DFT results

According to PBE, MgCdCr4Se8 (F-43m) (no spin) has a calculated min. direct gap of 0.515 eV.
Experimentally, Fe (Im-3m) has a volume of 11.70 Å³/atom (8 K, diffraction). At the LDA level, tetragonal iron (I4/mmm) (remark: doubtful) shows a mean atomic volume of 9.6 Å³/atom.
At the HSEsol level, monoclinic Ge$_{15}$Si (Pm) shows a calculated bandgap of 0.56 eV.
According to PET-OMAD-S (machine-learned potential), a two-dimensional (2D) nanosheet of PdPtAsI (+1% biaxial strain in its plane) has a strain energy of 2.317 meV atom⁻¹ and an average in-plane stress σ$_{2D}$ (+ tensile, − compressive) of 1.063 N/m.